Crystal	Space group	Case	Functional	Remark	Result	experiment
MoVS4	-	sheet, -1% uniaxial strain in its plane, at right angles to a shortest lattice vector	optB86b-vdW	-	average DOS within approximately ±0.2 eV of the Fermi level 0.549 states/eV per atom; total energy per atom referenced to zero strain 1.071 meV atom⁻¹; uniaxial membrane stress (negative in compression) -1.081 N/m	-
copper (Cu)	-	+3% biaxial strain in the (110) plane	WC	-	average DOS within approximately ±0.2 eV of the Fermi level 0.312 states/eV per atom; mean carrier speed at the Fermi energy 10.77 10⁵ m/s	-
SiGe	I-4m2	-	DFT-PBEsol	without LO-TO splitting	highest-frequency Γ mode without LO–TO splitting 471 cm-1	Si0.5Ge0.5 (diamond-type random alloy, Fd-3m): highest zone-centre phonon = 490 cm⁻¹ (film, 300 K, Raman scattering)
SnPtTe4	-	two-dimensional structure, +3.6% biaxial strain in its plane	DFT-PBEsol	-	total energy per atom referenced to zero strain 23.40 meV atom⁻¹; average in-plane stress (tensile positive) 2.145 N/m	-
Ta3Al3C5	P6_3/mmc	-	SevenNet-l3i5 (machine-learned potential)	-	bulk modulus B 208 GPa	-
CoPtNi2Si4	Pm	-2% biaxial strain in the (001) plane	DFT-PBEsol	-	cell volume per atom 12.2 Å³/atom	-
Mg3CdCu2Te6	Pm	-	SevenNet-l3i5 (machine-learned potential)	-	lowest optical phonon frequency at Γ (imaginary shown as negative) 24.71 cm-1	-
ZrMoS5	Pm	-	MS2	-	average DOS within approximately ±0.2 eV of the Fermi level 0.331 states/eV per atom	-
IrNi3Ge2Si2	Pm	+1.5% biaxial strain in the (100) plane	DFT-r2SCAN	-	average DOS within approximately ±0.2 eV of the Fermi level 0.276 states/eV per atom	-
magnesium germanium nitride (MgGeN2)	R-3m	-	MACE-MPA-0+D3(BJ) (machine-learned potential)	-	Voigt–Reuss–Hill shear modulus 128.9 GPa; Young's modulus E in the Hill approximation 316.9 GPa; stiffness matrix element C11 417.5 GPa; stiffness matrix element C12 135.9 GPa; stiffness matrix element C13 52.78 GPa; stiffness matrix element C33 440.1 GPa	-
Bi2Sb2S3Se3	R3m	at 1 GPa	optB88-vdW	-	cell volume per atom 26.9 Å³/atom	-
SnO	Cmc21	at 0.5 GPa	PET-OMat-S+D3(BJ) (machine-learned potential)	-	cell volume per atom 16.7 Å³/atom	SnO (Cmc21) at ambient pressure: volume = 19.88 Å³/atom (diffraction)
L12 LaTl3	Pm-3m	-	PET-OMAD-S (machine-learned potential)	-	cell volume per atom 27.7 Å³/atom	-
Cu2ZnTiS4	I-42m	-	DFT-PBEsol	-	cell volume per atom 18.5 Å³/atom	-
Ta2WMo2	I4mm	+0.75% biaxial strain in the (001) plane	DFT-PBE	-	cell volume per atom 16.8 Å³/atom	-
Mn2Fe3Pt4Ni3	Amm2	-	MACE-MPA-0 (machine-learned potential)	-	cell volume per atom 13.4 Å³/atom	-
FeIr	R-3m	-3% biaxial strain in the (0001) plane	PET-OMat-S (machine-learned potential)	-	cell volume per atom 12.2 Å³/atom	-
AuPd2	P-3m1	on the lattice of AuAg2	DFT-PBEsol	-	lowest optical phonon frequency at Γ (imaginary shown as negative) 57.61 cm-1	-
cubic cesium manganese trifluoride	Pm-3m	on the lattice of CsCdF3	DFT-r2SCAN	-	magnetic moment per atom 1.00 Bohr magnetons per atom	-
WMoS4	P-6m2	+1.5% biaxial strain in the (0001) plane	r2SCAN+rVV10	-	cell volume per atom 18.5 Å³/atom	-
TiNbCo4Al2	P4/mmm	-	DFT-PBE	-	calculated Eg 0.00 eV	-
PbTiCSn	Pmm2	at 2 GPa	DFT-r2SCAN	doubtful	mean carrier speed at the Fermi energy 4.424 10⁵ m/s	-
WNI	-	two-dimensional structure, on the lattice of WNBr	DFT-PBE	-	average distance from each atom to its closest neighbor 2.313 Å; vertical height h between the lowest and highest atoms 3.047 Å; avg. NN distance at the I site (3 neighbors) 2.949 Å	-
HfCrN2	P4/mmm	-	PET-OMat-S (machine-learned potential)	-	cell volume per atom 10.6 Å³/atom	-